DFT results

lanthanum zinc aluminum germanide La2Zn3AlGe4 (space group C222, No. 21) by r2SCAN => lattice parameter along the a axis 6.403 Å, unit-cell parameter b 6.450 Å, c-axis length 9.800 Å
HgAg4Ge2S7 (space group Cc, No. 9) by r2SCAN => lattice parameter along the a axis 17.63 Å, unit-cell parameter b 6.815 Å, c-axis length 10.59 Å, angle between the a and c axes of the conventional cell 92.83 ° [observed: a = 17.455, b = 6.809, c = 10.534 Å (on the paper's own axes)]
intermetallic IrRhIn2 (space group Fm-3m, No. 225) by r2SCAN => lattice parameter along the a axis 6.430 Å
intermetallic Rh3Co4 (space group I4/mmm, No. 139), Ni-for-Co substitution (site 2 of 2), 1 in every 20 substituted by PBEsol => lattice parameter along the a axis 2.604 Å, c-axis length 24.55 Å, average nearest-neighbor distance at the 12-coordinate dopant site 2.538 Å, volumetric strain based on volume per atom 0.034 %
ordered Ta0.5Nb0.5W (space group P4/mmm, No. 123), Zr-for-Nb substitution, 1 in every 8 substituted by r2SCAN => lattice parameter along the a axis 3.231 Å, c-axis length 6.473 Å, average nearest-neighbor distance at the 8-coordinate dopant site 2.835 Å, volumetric strain based on volume per atom 0.603 %
Ta4GeS7 (space group R3m, No. 160), intermediate pair configuration by r²SCAN+rVV10 => lattice parameter along the a axis 6.571 Å, c-axis length 35.89 Å, shortest Ge···Ge pair distance d_min 4.222 Å
magnesium hafnium carbide MgHf2C (space group R-3m, No. 166), B-for-C substitution, 1 in every 13 substituted by r2SCAN => lattice parameter along the a axis 3.281 Å, c-axis length 23.32 Å, average nearest-neighbor distance at the 6-coordinate dopant site 2.304 Å, volumetric strain based on volume per atom 0.495 %
intermetallic SrRhZnIn (space group R3m, No. 160), Ir-for-Rh substitution, 1 in every 8 substituted by r2SCAN => lattice parameter along the a axis 4.403 Å, c-axis length 17.38 Å, average nearest-neighbor distance at the 6-coordinate dopant site 2.661 Å, volumetric strain based on volume per atom -0.025 %
tantalum niobium molybdenum sulfide Ta2NbMo2S10 (space group P1, No. 1), Sb-for-S substitution (site 5 of 10), 1 in every 20 substituted by r²SCAN+D3(BJ) => lattice parameter along the a axis 3.245 Å, unit-cell parameter b 6.415 Å, c-axis length 14.29 Å, volumetric strain based on volume per atom 0.833 %
intermetallic Ti4FeRh (space group P4/mmm, No. 123) by r2SCAN => lattice parameter along the a axis 3.017 Å, c-axis length 9.672 Å, theoretical density 6.605 g/cm³, mean nearest-neighbour distance 2.619 Å, average distance between Fe and its 8 nearest neighbours 2.575 Å
CrB-type niobium monoboride (space group Cmcm, No. 63), Ir-for-Nb substitution, 1 in every 14 substituted by r2SCAN => lattice parameter along the a axis 3.282 Å, unit-cell parameter b 8.778 Å, c-axis length 3.141 Å, average nearest-neighbor distance at the 7-coordinate dopant site 2.432 Å, volumetric strain based on volume per atom -0.944 %
Magnéli phase Ti5O9, Co-for-Ti substitution (site 5 of 6), 1 in every 10 substituted by r2SCAN => lattice parameter along the a axis 5.597 Å, unit-cell parameter b 7.090 Å, c-axis length 8.479 Å, average nearest-neighbor distance at the 6-coordinate dopant site 2.060 Å, volumetric strain based on volume per atom -0.148 %
B-Nb2O5 (space group C2/c), Ge substituting for Nb, 1 in 8 by HSE06 => lattice parameter along the a axis 12.74 Å, unit-cell parameter b 4.861 Å, c-axis length 5.515 Å, average nearest-neighbor distance at the 6-coordinate dopant site 1.901 Å, volumetric strain based on volume per atom -1.454 %
BiSbOS2 (space group P4/nmm, No. 129) by r²SCAN+D3(BJ) => lattice parameter along the a axis 3.890 Å, c-axis length 13.70 Å
double perovskite barium lutetium tantalate, La-for-Ba substitution, 1 in every 8 substituted by r2SCAN => lattice parameter along the a axis 8.366 Å, average nearest-neighbor distance at the 12-coordinate dopant site 2.873 Å, volumetric strain based on volume per atom -0.682 %
ordered Hf0.2Zr0.6Ti0.2N (space group I4mm, No. 107) by r2SCAN => lattice parameter along the a axis 3.195 Å, c-axis length 22.59 Å